First-principles data

In experiments on InN (P63mc), the volume is 15.39 Å³/atom (diffraction). r²SCAN predicts that InN (indium(III) nitride) in F-43m has a mean atomic volume of 15.7 A^3/atom.

HSE12s gives VMoNi4 in Pmmn (superlattice with 2/2 periodicity) a mean atomic volume of 11.3 A^3/atom.

Experimentally, PtAl2 (Fm-3m) has a volume of 17.20 Å³/atom (diffraction). GGA-PBEsol predicts that CaF2-type platinum dialuminide has a mean atomic volume of 17.1 A^3/atom.

GGA-PBEsol gives Ca2ZnCdP2 in P2/m (2 + 2 superlattice) a mean atomic volume of 22.1 A^3/atom.